DFT results

Within PBE+D3(BJ), SnVS₂Se₂ (P3m1, no. 156) (-0.8% equibiaxial strain in (0001)) is found to have a volume of 21 A^3/atom.
Pd₆GeSi₂ (P6̄2m, no. 189) was studied in PBEsol, where its volume equals 14 A^3/atom.
Within PBEsol, Sn₃P₂ (Pn3̄m, no. 224) is found to have a volume of 28 A^3/atom.
In experiments on Na3P (P63/mmc), the volume is 23.32 Å³/atom (165 K, diffraction). Within PBEsol, hexagonal trisodium phosphide is found to have a volume of 23 A^3/atom.
Within PBE+rVV10L, ordered W₀.₅Mo₀.₅Se₂ (P6̄m2, no. 187) is found to have a volume of 21 A^3/atom.
Within SevenNet-l3i5 (machine-learned potential), LiMgAs (F-43m) (+0.75% uniaxial strain along [001]) is found to have a volume of 20 A^3/atom.
GaB3N3As (Pmm2) (at 2 GPa) was studied in GFN1-xTB (tight binding) (remark: doubtful: it relaxed to a cell whose proportions differ from the given one's by over 8%), where its volume equals 11 A^3/atom.
Within PET-MAD-S 1.6 (machine-learned potential), Hg3Zn5Se8 (Pm) (+2% biaxial strain in the (001) plane) is found to have a volume of 26 A^3/atom.
Experiment gives RuTa (Pm-3m) a volume of 16.19 Å³/atom (diffraction). CsCl-type RuTa was studied in PBE, where its volume equals 16 A^3/atom.
Within PBEsol, Cu₃Ir₃V₂ (P4̄m2, no. 115) (P = 20 GPa) is found to have a volume of 12 A^3/atom.
Within MEAM (force field), Ni₆FeMn (P4/mmm, no. 123) (+0.5% equibiaxial strain in (100)) is found to have a volume of 11 A^3/atom.
Al₂Ga₃NP₄ (R3m, no. 160) was studied in PET-OMAD-S (machine-learned potential), where its volume equals 18 A^3/atom.
Within r2SCAN, ZrCoBi (F-43m) (+1.5% biaxial strain in the (110) plane) is found to have a volume of 20 A^3/atom.
As measured, RuZr (Pm-3m) at ambient pressure has a volume of 17.16 Å³/atom (diffraction). Within PET-OMAD-S (machine-learned potential), CsCl-type RuZr (P = 20 GPa) is found to have a volume of 15 A^3/atom.
Within PBE, NaBiS2 (P4/mmm) is found to have a volume of 23 A^3/atom.
Experimentally, unstrained GaAs (F-43m) has a volume of 22.59 Å³/atom (diffraction). wurtzite gallium monoarsenide (P6₃mc, no. 186) (-2.25% [112̄0] uniaxial strain) was studied in LDA, where its volume equals 22 A^3/atom.